DFT results

1T-tantalum disulphide (space group #164) was studied in optB88-vdW, where its cell volume per atom equals 20 Å³/atom. Experiment gives TaS2 (Fmm2) a volume of 35.06 Å³/atom (diffraction).
GeSiCSn (space group #160) was studied in DFT-PBEsol, where its cell volume per atom equals 18 Å³/atom.
Within DFT (r2SCAN), Rb2CO3 (space group P63/mcm) is found to have a cell volume per atom of 17 Å³/atom. Experimentally, Rb2CO3 (P21/c) has a volume of 17.98 Å³/atom (diffraction).
ordered PtGe0.5Si0.5 (space group #4) was studied in DFT-PBEsol, where its cell volume per atom equals 15 Å³/atom.
Within DFT-PBE, ordered Sn0.375Ge0.625 (space group #38) is found to have a cell volume per atom of 29 Å³/atom.
Within DFT (r2SCAN), Mg2SnZnO4 (space group #65) is found to have a cell volume per atom of 11 Å³/atom.
Within DFT-PBEsol, ordered NaCl0.8Br0.2 (space group #166) is found to have a cell volume per atom of 23 Å³/atom.
TaVO5 (space group #11) was studied in MACE-MPA-0+D3(BJ) (machine-learned potential), where its cell volume per atom equals 12 Å³/atom. As measured, TaVO5 (Pnma) has a volume of 16.19 Å³/atom (diffraction).